L21 ErAg2In: theory against experiment

### Lattice constant a
| source | value | notes |
|---|---|---|
| expt. | 6.882 Å | diffraction |
| PBEsol | 6.893 Å | calculated |

### Volume
| source | value | notes |
|---|---|---|
| expt. | 20.37 Å³/atom | diffraction |
| PBEsol | 20.47 Å³/atom | calculated |
| PET-OMat-S (machine-learned potential) | 21 Å³/atom | calculated |
| r²SCAN | 20.51 Å³/atom | calculated |